First-principles data

WMo4S10 in Cm by rVV10 => calculated lowest direct bandgap 1.225 eV; vs experiment: Mo0.8W0.2S2 (alloy, P63/mmc): optical gap = 1.82 eV (monolayer, PL emission energy, photoluminescence)
(010)-oriented MgZn<sub>2</sub>Se<sub>2</sub>Te surface in Cm, no. 8, 4.2 Å film by HSE => calculated lowest direct bandgap 3.568 eV
(11-20)-oriented SrMg<sub>2</sub>As<sub>2</sub> surface in P-3m1, no. 164, 13.2 Å film by HISS => calculated lowest direct bandgap 2.214 eV
B-Ta2O5 in C2/c, (001) surface, 13.4 Å film by HSEsol => calculated lowest direct bandgap 4.322 eV; vs experiment: bulk Ta2O5 (Amm2): band gap = 4.0 eV (powder, diffuse reflectance)
WMoS3Te in Pm, sheet, 2 layers by DFT-LDA => calculated lowest direct bandgap 1.375 eV
LaCoN<sub>3</sub> in P-1, no. 2 by HISS+SOC => calculated lowest direct bandgap 2.061 eV
(010)-oriented Cd<sub>3</sub>S<sub>2</sub>Se surface in Cc, no. 9, 3.6 Å film by GGA-PBEsol => calculated lowest direct bandgap 1.877 eV
MgZnSe2 in Pmn21, (100) surface, 8.2 Å film by GGA-PBEsol => calculated lowest direct bandgap 2.330 eV
(11-20)-oriented ThCu<sub>2</sub>P<sub>2</sub> surface in P-3m1, no. 164, 7.9 Å film by r²SCAN => calculated lowest direct bandgap 0.898 eV
(100)-oriented bismuth selenide surface in P2<sub>1</sub>/m, no. 11, 14.4 Å film by GGA-PBEsol => calculated lowest direct bandgap 1.028 eV; vs experiment: bulk Bi2Se3 (tetradymite, R-3m): band gap = 0.27 eV (298 K)
hafnium disulfide in R-3m, no. 166, two-dimensional crystal, 3 layers by r2SCAN+rVV10 => calculated lowest direct bandgap 2.294 eV
(100)-oriented ordered InP<sub>0.4</sub>As<sub>0.6</sub> surface in C2, no. 5, 19.0 Å film by HISS => calculated lowest direct bandgap 1.606 eV; vs experiment: InP0.4As0.6 (alloy, F-43m): band gap = 0.79 eV (film, 77 K, photoluminescence)
K<sub>4</sub>AgCl<sub>5</sub> in I4, no. 79 by HSE => calculated lowest direct bandgap 4.763 eV
(110)-oriented ordered PbSe<sub>0.5</sub>Te<sub>0.5</sub> surface in Pmn2<sub>1</sub>, no. 31, 12.6 Å film by HSE (remark: doubtful: the cells may differ in a second way, such as a distortion that only some of them made, so their differences needn't come from the stated change) => calculated lowest direct bandgap 1.155 eV; vs experiment: bulk PbSe0.5Te0.5 (alloy, Fm-3m): band gap = 0.3 eV (300 K, optical gap)
SbAt3 in R-3, sheet, 2 layers by rVV10 => calculated lowest direct bandgap 1.517 eV
(001)-oriented HfSnO<sub>4</sub> surface in P2/c, no. 13, 10.5 Å film by r²SCAN => calculated lowest direct bandgap 2.995 eV
FeSeS in P21/c, (010) surface, 8.3 Å film by HSE => calculated lowest direct bandgap 2.037 eV
(100)-oriented MgCd<sub>2</sub>S<sub>3</sub> surface in Cmc2<sub>1</sub>, no. 36, 12.2 Å film by r2SCAN+D3(BJ) => calculated lowest direct bandgap 2.724 eV
ordered Zr<sub>0.75</sub>Ti<sub>0.25</sub>S<sub>2</sub> in R-3m, no. 166, two-dimensional crystal, 3 layers by GW (G0W0 from r2SCAN) => calculated lowest direct bandgap 1.741 eV
(110)-oriented Pb<sub>7</sub>S<sub>2</sub>Se<sub>2</sub>Te<sub>3</sub> surface in P-1, no. 2, 8.5 Å film by HSE => calculated lowest direct bandgap 1.432 eV
In<sub>5</sub>GaSe<sub>3</sub>S<sub>3</sub> in Cm, no. 8, two-dimensional crystal, 2 layers by rev-vdW-DF2 => calculated lowest direct bandgap 1.188 eV
ScInTe3 in Cmc21 by HSE03 => calculated lowest direct bandgap 1.091 eV, hole eff. mass (directional harmonic avg.) 0.388 m_0
(11-20)-oriented Li<sub>2</sub>Ba<sub>2</sub>SbBi surface in P-6m2, no. 187, 9.8 Å film by HSE => calculated lowest direct bandgap 1.122 eV
K2AgCoH6 in P-3m1 by r2SCAN+rVV10 => calculated lowest direct bandgap 2.329 eV
YAgS<sub>2</sub> in C2/m, no. 12 by DFT-LDA => calculated lowest direct bandgap 1.883 eV
(100)-oriented Rb<sub>2</sub>MgCl<sub>2</sub>I<sub>2</sub> surface in I4/mmm, no. 139, 12.7 Å film by mBEEF => calculated lowest direct bandgap 3.906 eV
(100)-oriented sodium tetraiodoaluminate surface in I-4, no. 82, 17.8 Å film by HSE => calculated lowest direct bandgap 4.864 eV
(110)-oriented pyrite-type SiN<sub>2</sub> surface, 6.3 Å film by HSE => calculated lowest direct bandgap 1.966 eV
Li3CuCl4 in R3m, (11-20) surface, 3.8 Å film by HLE16 => calculated lowest direct bandgap 5.038 eV
(110)-oriented Li<sub>4</sub>UO<sub>5</sub> surface in I4/m, no. 87, 14.2 Å film by GGA-PBEsol => calculated lowest direct bandgap 2.075 eV
TiGeO4 in I-4m2, (100) surface, 7.4 Å film by HSE => calculated lowest direct bandgap 4.786 eV
YbZn2As2 in P-3m1, (11-20) surface, 8.3 Å film by GGA-PBEsol => calculated lowest direct bandgap 0.150 eV